DFT results

compound  space group  case  functional  remark  electron affinity (EA) [eV]  observed
monoclinic Mg2Be4P3N (010)  No. 8  t_film = 5.3 Å  HSE06@PBE  -  3.85  -
rhombohedral CdCl2  No. 166  nanosheet, 1L  rev-vdW-DF2  -  4.34  -
beta-InSe  -  nanosheet, 1L  PBE+D3(BJ)  -  4.37  InSe (layered, R3m): electron affinity 4.45 eV (few layers)
rhombohedral In2S3 (0001)  No. 167  t_film = 11.6 Å  PW91  -  5.93  -
trigonal SnO2 (0001)  No. 154  t_film = 10.6 Å  SCAN  -  5.77  SnO2 (P42/mnm): electron affinity 4.8 eV
monoclinic K3GaP2 (110)  No. 15  t_film = 14.6 Å  DFT (PBE)  -  2.30  -
orthorhombic InGaAlP3 (010)  No. 44  t_film = 4.0 Å  DFT (r2SCAN)  -  3.75  -
trigonal ordered Cd0.5Hg0.5S0.5Te0.5 (11-20)  No. 156  t_film = 8.7 Å  hybrid DFT (HSE06)  -  4.01  -
LT-TiPtGe (110)  -  t_film = 8.4 Å  hybrid DFT (HSE06)  doubtful: the step to a band edge, which was taken from another method's bands, may not hold here  4.19  -
rhombohedral InBP2 (11-20)  No. 160  t_film = 7.2 Å  PBE+D3(BJ)  -  4.41  -
trigonal WSSe  No. 164  nanosheet, 1L  LDA+SOC  doubtful  3.68  -
rhombohedral ordered GaTe0.5Se0.5  No. 160  nanosheet, 2-layer-thick film  PBE+D3(BJ)  doubtful  3.87  -